PBEsol gives BiInNi2 (space group Immm, #71) (remark: doubtful) a lowest optical phonon at the zone centre (negative if imaginary) of 62.98 cm⁻¹.

PBE+D3(BJ) gives MoW3S8 (space group P-6m2, #187) ((0001) biaxial strain, ε_∥ = -4.5%, ε_⊥ = 0) a static dielectric constant of 12.4.

PBEsol gives MgZnO2 (space group P3m1) (+3% biaxial strain in the (0001) plane) a lowest optical phonon at the zone centre (negative if imaginary) of 145.3 cm⁻¹, a mean electronic relative permittivity of 3.900 and a long-wavelength refractive index (mean over directions) of 1.975.

PET-OMAD-S (machine-learned potential) predicts that In7P5As2 (space group C2) (C2 order with 48% unlike pairs) has a volume of 26.2 Å³ per atom.

PBEsol gives Sr2ZrRuO6 (space group I4/m) (+2.4% biaxial strain in the (001) plane) a volume of 13.2 Å³ per atom.

EAM (force field) gives FeCoAl2 (space group Fm-3m) a longitudinal speed of sound in a polycrystal of 5.734 km/s, a transverse speed of sound in a polycrystal of 2.723 km/s and an elastic Debye temperature of 386.2 K.

Vashishta (force field) predicts that 4H-SiC (space group P63mc) (+0.75% biaxial strain in the (0001) plane) has an energy relative to the unstrained cell of 1.614 meV/atom and a mean in-plane stress, positive in tension of 3.295 GPa.

MACE-MPA-0 (machine-learned potential) gives SnIn2La (space group P4/mmm, #123) a formation energy of -0.55 eV per atom.

optB88-vdW gives Hf3Zr5N8 (space group P3m1) (remark: doubtful: it includes the strain energy of another functional's geometry) a formation energy of -1.96 eV per atom.

PBEsol predicts that Ge2N2O (space group Cmc21, #36) has a density of 4.501 g/cm³, a lattice constant a of 9.375 Å, a lattice constant b of 5.795 Å and a lattice constant c of 5.141 Å. Measurements on Ge2N2O (Cmc21) find a = 9.312, b = 5.755, c = 5.105 Å (time-of-flight neutron diffraction, on the paper's own axes).

PET-OMat-S (machine-learned potential) predicts that Al4Ni2CoCu (space group Pmmm, #47) (uniaxial strain ∥ [010]: +1%) has an energy relative to the unstrained cell of 0.307 meV/atom and a uniaxial stress, positive in tension of 0.758 GPa.

PBEsol gives TaScO4 (space group P-4m2, #115) (remark: without LO-TO splitting) a highest zone-center phonon of 678 cm⁻¹.

SCAN gives Cr2Pt2SnSb (space group R3m) (remark: not the ground state) a density of states within about 0.2 eV of the Fermi level of 0.809 states/eV per atom, a spin polarisation near the Fermi level of 36.00 % and a largest spin moment on one atom of 3.469 μB.

rev-vdW-DF2 gives CuIn4GaS8 (space group F-43m) (-1% biaxial strain in the (111) plane) a density of states within about 0.4 eV of the Fermi level of 0.077 states/eV per atom.

BLYP gives Pd2Si (space group Fm-3m, #225) ((001) biaxial strain, ε = +1%) (remark: without LO-TO splitting) a highest zone-center phonon of 266 cm⁻¹.

PET-MAD-S 1.6+D3(BJ) (machine-learned potential) predicts that Al7P3Sb4 (space group R3m, #160) has an elastic constant C44 of 30.62 GPa, a Poisson's ratio (Hill average) of 0.275, a Vickers hardness (empirical estimate) of 5.022 GPa, a longitudinal speed of sound in a polycrystal of 5.425 km/s, a transverse speed of sound in a polycrystal of 3.023 km/s and an elastic Debye temperature of 342.5 K.

r²SCAN gives CoSb6S2 (space group P-62m, #189) a density of states at the Fermi level of 0.525 states/eV per atom.

MS2 predicts that MoSeTe (space group P63mc, #186) (at 8 GPa) has a hole mass (harmonic mean over directions) of 0.919 m_e.

PBEsol gives SnCuAg2 (space group Pmm2, #25) a lattice constant a of 4.617 Å, a lattice constant b of 5.849 Å, a lattice constant c of 4.981 Å, a density of 9.826 g/cm³, a mean distance to the nearest neighbour of 2.820 Å and a shortest distance from Cu to its first shell of neighbours of 2.822 Å.

revTPSS gives FePd (space group R-3m, #166) a density of states within about 0.2 eV of the Fermi level of 0.833 states/eV per atom, a mean Fermi velocity of 3.986 10⁵ m/s, a spin polarisation near the Fermi level of -67.23 % and a largest spin moment on one atom of 2.892 μB. Experimentally, FePd (CuAuI type, P4/mmm) has an ordered moment of 2.85 μB (for Fe).

CHGNet 0.3.0+D3(BJ) (machine-learned potential) predicts that Sr2NCl (space group R-3m, #166) ((0001) biaxial strain, ε = +1%) (remark: without LO-TO splitting) has a highest zone-center phonon of 298 cm⁻¹.

GW (G₀W₀@PBEsol) gives SnGeO4 (space group Pmn21, #31) a calculated smallest direct gap of 2.092 eV.

PET-OMAD-S (machine-learned potential) predicts that Al2Ga3As5 (space group Imm2, #44) has a volume of 22.8 Å³ per atom.

PET-OMat-S (machine-learned potential) gives Ge-III a volume of 21.7 Å³ per atom. Experiment gives it a volume of 20.45 Å³/atom (diffraction).